| Compound | Space group | System | Theory | Remark | Volume [Å³/atom] | measured |
|---|---|---|---|---|---|---|
| hexagonal intermetallic TiCo7 | P-6m2 | - | MS-B86bl | doubtful | 11.1 | - |
| orthorhombic intermetallic Nb5Ir7 | Pmm2 | at 12 GPa | SevenNet-l3i5 (machine-learned potential) | - | 15.3 | - |
| trigonal Ga4NP2Sb | P3m1 | - | r2SCAN | - | 19.9 | - |
| hexagonal Ti2TaC (titanium tantalum carbide) | P6_3/mmc | at 15 GPa | r2SCAN | - | 13.3 | - |
| orthorhombic Zr5Sb (zirconium antimonide) | Cmmm | - | r2SCAN | - | 22.7 | - |
| Cd3PtAu2 | P4/mmm | - | r2SCAN | - | 18.3 | - |
| tetragonal Ti8InC4 (titanium indium carbide) | I4/m | - | GFN1-xTB (tight binding) | - | 12.0 | - |
| In4NSb3 | Pmm2 | - | PBEsol | - | 28.6 | - |
| Fe2P-type Pd2Si | - | - | r2SCAN | - | 14.1 | volume 13.94 Å³/atom (diffraction) |
| tetragonal Ca2Sr2Sb2S | I4/mmm | - | PBEsol | - | 31.8 | - |
| tetragonal intermetallic TaPd2Cu | I4/mmm | - | PET-OMat-S (machine-learned potential) | - | 14.9 | - |
| monoclinic HfVS4 (hafnium vanadium sulfide) | C2/m | - | rev-vdW-DF2 | - | 19.5 | - |